| crystal | symmetry | method | mean atomic volume [Å³ per atom] | experiment |
|---|---|---|---|---|
| KIr4O8 | I4/m | r2SCAN meta-GGA | 12.2 | volume = 12.23 Å³/atom (110 K, diffraction) |
| tetragonal CaBeSe₂ | No. 122 | r2SCAN meta-GGA | 22.1 | - |
| tetragonal In₃AlP₄ | No. 121 | r2SCAN+rVV10 | 24.1 | - |
| MgZnSi2P4 | I-4 | r2SCAN+rVV10 | 19.8 | - |
| monoclinic CsCd₂I₅ | No. 11 | r2SCAN+rVV10 | 43.0 | - |
| orthorhombic BaPd₂Al | No. 59 | r2SCAN meta-GGA | 23.9 | - |
| Na2HgSiTe4 | I-42m | r2SCAN meta-GGA | 30.2 | - |
| monoclinic Cu₂ZnGeTe₃S | No. 8 | HSE06 hybrid DFT | 25.1 | - |
| ZrNbSi | Pnma | r2SCAN meta-GGA | 18.1 | - |
| Hf4NbN5 | I4/m | r2SCAN meta-GGA | 11.4 | - |
| o-terbium manganite | - | r2SCAN meta-GGA | 11.3 | volume = 11.49 Å³/atom (diffraction) |
| orthorhombic YBiCr₂O₈ | No. 22 | r2SCAN+U | 13.7 | - |
| tetragonal LaFeB | No. 139 | revTPSS | 17.8 | - |
| tetragonal Ti₄CO | No. 109 | r2SCAN meta-GGA | 12.6 | - |
| BaCuSi | P213 | rev-vdW-DF2 | 24.0 | - |
| orthorhombic CdGaON | No. 29 | r2SCAN meta-GGA | 13.4 | - |